First-principles data

* HgGeNAs (space group P3m1): GGA-PBE computed band-gap energy 0.0 eV
* alpha-cristobalite SiO2 (space group P41212): TPSS computed band-gap energy 6.1 eV [experimental value: SiO2 (amorphous): band gap = 8.9 eV (approximate)]
* CsPbBrCl2 perovskite (space group P4/mmm): GW (G0W0 from PBEsol) computed band-gap energy 2.4 eV [experimental value: CsPbBrCl2 (alloy, Pnma): band gap = 2.88 eV]
* Ta2Mo2CN (space group I-4m2): GGA-PBEsol computed band-gap energy 0.0 eV
* ordered In0.75Ga0.25N (space group R3m), (11-20) slab, t_film = 6.9 Å: r²SCAN computed band-gap energy 0.9 eV
* GaAlO3 (space group R-3): PBE0@PBE computed band-gap energy 6.6 eV [experimental value: GaAlO3 (alloy, R-3c): band gap = 6.45 eV (film, XPS energy-loss onset)]
* ZnTe (space group F-43m): HSE computed band-gap energy 2.0 eV [experimental value: band gap = 2.2 eV (approximate)]
* ordered Ge0.375Si0.625 (space group Cm): PBE0 computed band-gap energy 1.8 eV
* L12 Ni3Mn (space group Pm-3m): GGA-PBEsol computed band-gap energy 0.0 eV [experimental value: band gap = 0 eV (ordered fcc, metallic, no gap)]
* MgCdGa4O8 (space group F-43m): HSE06@PBE computed band-gap energy 3.9 eV
* ZrSe2, freestanding sheet: HSE computed band-gap energy 1.1 eV
* InGaSSe (space group P3m1): PBE+D3(BJ) computed band-gap energy 0.6 eV
* willemite-II Si3N4 (space group I-43d): GGA-PBE computed band-gap energy 4.1 eV [experimental value: Si3N4 (amorphous): band gap = 5.0 eV (stoichiometric)]
* NaLaHf2O6 (space group I-42m): HSE06@PBE computed band-gap energy 6.1 eV
* SnSSe (space group P3m1): PBE0@PBE computed band-gap energy 1.9 eV [experimental value: SnSSe (alloy, P-3m1): band gap = 1.59 eV (nanostructure, diffuse reflectance)]
* In2GaAl4PAs6 (space group Cm): r²SCAN computed band-gap energy 1.4 eV
* demicheleite-(I) (BiSI), (010) slab, t_film = 4.2 Å: PBE+D3 computed band-gap energy 2.3 eV [experimental value: bulk BiSI (Pnma): band gap = 1.59 eV]
* RbKHgO2 (space group Cmcm): HSE06@PBE computed band-gap energy 3.7 eV
* LuAl3 (space group P63/mmc): r2SCAN+rVV10 computed band-gap energy 0.0 eV [experimental value: LuAl3 (Pm-3m): band gap = 0 eV (a metal, no gap)]
* InGa5As6 (space group Cm): GLLB-SC computed band-gap energy 0.6 eV
* beta-Ga2O3 (space group C2/m), (100) surface, 6.0 Å film: HSE06@PBE computed band-gap energy 4.0 eV [experimental value: bulk Ga2O3 (β, C2/m): optical gap = 4.7 eV (single crystal, (100) face, UV transmission)]
* PbSnSeTe (space group R3m), (11-20) slab, t_film = 4.4 Å: HSE06@PBE computed band-gap energy 1.5 eV
* Sn3S5Se (space group R3): HSE06@PBE computed band-gap energy 1.8 eV
* AgCuIn6 (space group C2/m), (110) slab, t_film = 11.7 Å: GGA-PBE computed band-gap energy 0.0 eV